First-principles data

formula	space group	system	method	result	expt.
hexagonal ZrRu6P4	P-6m2, No. 187	-	LAK	N(E) within ~0.4 eV of E_F 0.355 states/eV per atom	-
Au3Ge	Pm-3m	-	PET-OMAD-S (machine-learned potential)	formation energy from the elements 0.09 eV/atom	-
chalcopyrite CuInSe2	I-42d	-	r2SCAN meta-GGA	volume 24.6 Å³ per atom	volume = 24.30 Å³/atom (293 K, diffraction)
cubic RhCu7	Fm-3m, No. 225	-	r2SCAN meta-GGA	room-temperature resistivity 6.3 μΩ-cm	-
tetragonal ordered Sn0.5Ge0.5S2	I-4, No. 82	-	HSE06 hybrid DFT	calculated E_g 3.28 eV	-
WC-type molybdenum monocarbide	-	+1% biaxial strain in the (0001) plane	DFT (PBEsol)	volume 10.3 Å³ per atom	-
orthorhombic ordered CSi0.5Ge1.5	Imm2, No. 44	-	DFT (PBEsol)	volume 15.2 Å³ per atom	-
orthorhombic chromium tetraboride (CrB4)	Immm, No. 71	-0.8% biaxial strain in the (001) plane	DFT (PBEsol)	N(E) within ~0.2 eV of E_F 0.091 states/eV per atom; strain energy 1.976 meV atom⁻¹; mean biaxial stress (tension positive) -5.625 GPa	-